Simulation summary

Within r2SCAN meta-GGA, PuSe2 [No. 129] is found to have a magnetic moment of 1.64 μB/atom.
BaYAgSe3 [No. 63] was studied in r2SCAN meta-GGA, where its lattice constant a equals 4.274 Å, its lattice constant b equals 14.22 Å, its lattice constant c equals 10.75 Å, its density equals 5.808 g/cm³ and its mean distance to the nearest neighbour equals 2.772 Å. Measurements on it find a = 4.239, b = 14.03, c = 10.636 Å (diffraction, on the paper's own axes).
Within GGA-PBEsol, Cd3STe2 [No. 44] is found to have a calculated band gap of 0.48 eV.
Within MS2, MnSi [Pm-3m] is found to have a density of states within about 0.2 eV of the Fermi level of 0.983 states/eV per atom and a mean Fermi velocity of 3.888 10⁵ m/s.
RbSmO2 [No. 166] was studied in r2SCAN meta-GGA, where its magnetic moment equals 1.25 μB/atom.
Within evGW0@r²SCAN, C8H9NTe [No. 2] is found to have a calculated band gap of 3.95 eV.
Cu3AgAl3 [R3] was studied in DFT-LDA (remark: doubtful: it includes the strain energy of another functional's geometry), where its energy relative to the P1 order with 50% unlike pairs equals 11.00 meV/atom.
Pd6AuCu [No. 123] (+1.2% uniaxial strain parallel to [001]) was studied in GGA-PBEsol, where its volume equals 14.5 Å³/atom.